| Crystal | Symmetry | Case | Theory | Result | experiment |
|---|---|---|---|---|---|
| RbScTi2O6 | P21/m | - | PBE0 | net magnetic moment μ 0.00 μ_B/atom | - |
| LiGaP2S6 | R3 | - | r2SCAN meta-GGA | electronic part of the relative permittivity at the r²SCAN level 5.51 | - |
| MnAl2GeO6 | R3 | - | r²SCAN+U | calculated minimum direct band gap 3.13 eV | - |
| Si31C33 | P3m1 | - | r2SCAN meta-GGA | mean atomic volume 10.2 A^3/atom | - |
| CoNi2Si6 | Immm | (100) surface plane, no spin | r2SCAN meta-GGA | WF 4.92 eV | - |
| V2W3O14 | P2/c | - | r²SCAN+U | shear modulus μ 52 GPa; elastic modulus (E) 133 GPa | - |
| NaInSn3Ge2 | P21212 | - | HSEsol | net magnetic moment μ 0.00 μ_B/atom | - |
| TlPbCuSiO4 | P21/c | - | r²SCAN+U | calculated minimum direct band gap 2.33 eV | - |
| MgHf(BO3)2 | R-3 | - | HSE06 hybrid DFT | calculated energy band gap 6.79 eV | - |
| Zn2Pt3O8 | R3m | - | DD-r²SCANH with spin-orbit coupling | calculated energy band gap 3.53 eV | - |
| epsilon-MoO3 | - | - | an optimally tuned hybrid with spin-orbit coupling | calculated energy band gap 3.58 eV | MoO3 (orthorhombic alpha-MoO3, Pnma): band gap 3.2 eV |
| BiGaO3 | R3c | (11-20) surface | r2SCAN meta-GGA | specific surface energy 1.07 J m-2 | - |
| Cu9Sc5Se12 | Cm | temperature: 300, bands: hse06, carriers: electrons, doping: 19 | derived from AMSET without the carriers' screening of phonons (r²SCAN's bands fitted to HSE06's, with spin-orbit coupling), and from the phonons' Boltzmann equation (r²SCAN+rVV10) | ZT at optimal n-type doping (T = 300 K, calculated κL) 0.30 | - |
| MgAgP | F-43m | - | HSEsol | mean atomic volume 18.5 A^3/atom | - |
| rutile HfO2 | P42/mnm | temperature: 300, grain: 20 | Boltzmann equation in the hybrid HSE06 | average lattice thermal conductivity at 300 K from the Boltzmann transport equation (HSE06) 27.76 W/(m·K); HSE06-BTE phonon thermal conductivity at 300 K, minimised over all directions 23.45 W/(m·K); ratio of κL along the most conductive direction to that along the least conductive at 300 K (Boltzmann transport, HSE06) 1.55; HSE06-BTE average phonon linewidth normalized by frequency at 300 K 1.36 %; coherence fraction κC/κL at 300 K (HSE06, BTE) 0.76 %; HSE06 mean lattice thermal conductivity κ_lat at 300 K including boundary scattering in 20 nm grains 9 W/(m·K) | HfO2 (phase not stated): thermal conductivity 1.14 W/(m K) (298 to 698 K) |
| K4AgAu | I422 | - | GGA-PBEsol | net magnetic moment μ 0.00 μ_B/atom | - |